Computed values

| crystal | symmetry | system | measured | method | remark | result |
|---|---|---|---|---|---|---|
| Ti$_{12}$Zn$_2$TlSn | No. 187 | - | - | MACE-MPA-0 (machine-learned potential) | - | lowest ω$_{opt}$(Γ) (< 0 if imaginary) 68.83 cm⁻¹ |
| ordered Al$_{0.5}$Ga$_{0.5}$N | No. 156 | uniaxially strained by -1.5% along [1$\bar{1}$00] | - | optB86b-vdW | - | m$_h$* (harmonic average over directions) 0.593 m_0; strain energy 2.382 meV per atom; longitudinal stress in uniaxial tension (+) or compression (−) -4.520 GPa |
| HfSiC2 | P63mc | - | - | PET-OMat-S (machine-learned potential) | - | polycrystalline shear modulus in the Voigt-Reuss-Hill approximation 45.80 GPa; VRH Young's modulus 125.2 GPa; elastic stiffness constant C$_{11}$ 255.2 GPa; elastic stiffness constant C$_{12}$ 89.41 GPa; elastic stiffness constant C$_{13}$ 119.9 GPa; elastic stiffness constant C$_{33}$ 244.1 GPa |
| Ti4Ge3C | Pm | - | - | PBEsol | - | atomic volume 17 Å³ per atom |
| CsCl-type YZn | - | - | volume = 22.90 Å³/atom (diffraction) | PBEsol | - | atomic volume 22 Å³ per atom |
| AuAg$_2$Sn | No. 225 | - | - | PBE | - | density of electronic states g(E) within roughly 0.2 eV on either side of the Fermi level 0.296 states/eV per atom; Fermi velocity averaged over the Fermi surface 10.84 10⁵ m/s |
| Fe$_6$PtNi | No. 123 | - | - | SevenNet-0 (machine-learned potential) | doubtful: it relaxed to a cell whose proportions differ from the given one's by over 8%; without LO-TO splitting | ω$_{max}$(Γ) 259 cm⁻¹ |
| Ba$_2$ZrSnO$_6$ | No. 123 | biaxial ε$_∥$ = +1.2%, (001) plane | - | mBJ | - | m$_h$* (harmonic average over directions) 1.808 m_0 |